First-principles data

formula, symmetry, case, method, remark, highest Γ-point phonon frequency [cm^-1], experiment
GeTeO4, Cmmm, -, GGA-PBE, without LO-TO splitting, 651, -
ZrC, P63/mmc, at 15 GPa, PET-OMat-S (machine-learned potential), without LO-TO splitting, 636, -
ZnTe, P6_422, -, PBE+D3(BJ), without LO-TO splitting, 202, ZnTe (F-43m): highest zone-centre phonon = 176.8 cm⁻¹ (inelastic neutron scattering at room temperature)
MoMnS3, P2_1/m, -, MACE-MPA-0 (machine-learned potential), not the ground state; without LO-TO splitting, 420, -
ordered In0.25Ga0.25Al0.5N, P3m1, -, GGA-PBE, without LO-TO splitting, 783, -
ordered ReS1.5Se0.5, P3m1, -, optB88-vdW, without LO-TO splitting, 366, -
ZnHfO3, R3c, -, SevenNet-l3i5 (machine-learned potential), without LO-TO splitting, 727, -
ZrSi5C5Sn, Cm, -, PET-OMat-S (machine-learned potential), without LO-TO splitting, 828, -